Simulation summary

- monoclinic As2Bi3SbY6 [C2/m]: MS1 (remark: doubtful: it includes the strain energy of another functional's geometry) E_form -1.2 eV per atom
- tetragonal manganese tungsten boride (MnWB) [P4/mbm], using the MoWB cell parameters: HSE06 (remark: doubtful) bulk modulus K 171 GPa
- tetragonal ordered GaP0.4As0.6 [I-4m2]: B3PW91 theoretical Eg 2.0 eV; vs observed: GaP0.4As0.6 (alloy, F-43m): band gap = 1.91 eV (300 K)
- tetragonal Ca-Ag-Zn-Ga compound Ca2Ag4Zn3Ga [P-4m2]: MACE-MPA-0 (machine-learned potential) (remark: without LO-TO splitting) highest Γ-point phonon frequency 180 1/cm
- orthorhombic thallium gold sulfide (TlAuS2) [Cmcm], using the KAuS2 cell parameters: PBE0 theoretical minimum vertical band gap 2.464 eV
- orthorhombic titanium tin oxide (Ti3SnO8) [Immm]: HSE06 E_form -2.8 eV per atom
- tetragonal potassium rubidium lithium telluride (KRb3Li4Te4) [I4mm]: r²SCAN average volume per atom 32 Å³ per atom
- monoclinic BrI2 [C2]: GW (G0W0 from HSE06) (remark: doubtful: the step to a band edge, which was taken from another method's bands, may not hold here) theoretical Eg 2.9 eV